Experimentally, unstrained Cd2As2O7 (C2/m) has a volume of 13.55 Å³/atom (293 K, diffraction). According to GGA-PBE, thortveitite-type Cd₂As₂O₇ (space group C2/m) ((001)-plane biaxial strain: -0.75%) has a mean atomic volume of 14.4 A^3/atom.